Calculated properties

When Ca2RhNbO6 in P21/c is calculated with r2SCAN meta-GGA, the E_f is -2.65 eV/atom. We ran DFT (PBE) on vacancy-ordered double perovskite Rb2TeI6 in P4/mnc and found that its calculated band-gap energy is 1.63 eV. Experiment gives it an optical gap of 1.46 eV (300 K, diffuse reflectance). We ran r2SCAN meta-GGA on Cs2Np2F13 in P-3 and found that its magnetization M is 0.00 Bohr magnetons per atom. When ordered Mg0.5Zn0.5MnIr2 in P4/mmm is calculated with r2SCAN meta-GGA, the K0 is 210 GPa. When LaCBr in C2/m is calculated with r2SCAN+rVV10, the volume per atom is 25.2 Å³ per atom. When Hg3AsSe4Br in P63mc is calculated with HSE06 hybrid DFT, the calculated band-gap energy is 1.94 eV. When it is measured, the optical gap is 2.1 eV (taken as an indirect gap, at an unstated temperature, from a Tauc plot of absorption, on a single crystal). We ran r2SCAN+rVV10, under hydrostatic pressure on TiMn5Ga3Sn in Cm and found that its hydrostatic bulk modulus is 84 GPa. We ran PBEsol, at 300 K with vibrations on KAl(CO3)2 in R-3 and found that its vibrationally corrected PBEsol equilibrium volume at 300 K is 11.60 Å³ per atom. We ran r2SCAN+D4 on LiOH·3H2O in Cc and found that its E_f is -1.20 eV/atom. We ran r2SCAN+rVV10 on ReCl4 in P2/c and found that its calculated lowest direct bandgap is 1.31 eV. We ran HSE06 hybrid DFT on AcOCl in P4/nmm and found that its calculated lowest direct bandgap is 5.89 eV, its mass density is 7.17 g/cm³ and its energy relative to the most stable decomposition products is -218 meV/atom. When it is measured, the density is 7.23 g/cm³ (298 K). When Na3Li(O2)2 in P-6m2 is calculated with HSE06 hybrid DFT, the calculated lowest direct bandgap is 3.79 eV.